Calculated properties

Task: estimate the r²SCAN result for RbNa2BO3 (Pmmn).
Answer: formation energy -2.14 eV atom⁻¹

Q: What does r2SCAN+U give for NaCr2F6 (No. 66)?
A: The formation energy is -2.83 eV atom⁻¹.

Q: What does r2SCAN+rVV10 give for Au2O(PO4) (No. 2)?
A: The formation energy is -1.09 eV atom⁻¹.

Q: What does r²SCAN give for RbNaSi2H6 (No. 148)?
A: The formation energy is -0.11 eV atom⁻¹.

Q: What does r²SCAN give for Na4FeO3 (No. 36)?
A: The formation energy is -1.48 eV atom⁻¹.
In the lab, Na4FeO3 (Cc) shows a formation enthalpy of -1.563 eV/atom (298 K, acid solution calorimetry).

Task: estimate the r²SCAN result for LiBiPoI2 (No. 160).
Answer: formation energy -0.76 eV atom⁻¹

Task: estimate the PBE result for rhombohedral FeF3 (R-3c).
Answer: formation energy -2.19 eV atom⁻¹
When it is measured, the formation enthalpy is -1041.8 kJ/mol (D0_12, 298 K).

Q: What does PBE give for Hg2OCl (C2/c)?
A: The formation energy is -0.43 eV atom⁻¹.

Task: estimate the r²SCAN result for neodymium niobate (NdNbO4) (No. 15).
Answer: formation energy -3.40 eV atom⁻¹

Q: What does r²SCAN give for Zr2Ag (No. 139)?
A: The formation energy is -0.10 eV atom⁻¹.

Q: What does r2SCAN+rVV10 give for cesium hexachlorouranate(IV) (Cs2UCl6) (No. 164)?
A: The formation energy is -2.38 eV atom⁻¹.
Experiment gives it a formation enthalpy of -1994 kJ/mol, or -2.296 eV/atom (298 K, solution calorimetry in hydrochloric acid).

Q: What does r2SCAN+rVV10 give for Na3VO2(HIO6)·5H2O (P-1)?
A: The formation energy is -1.34 eV atom⁻¹.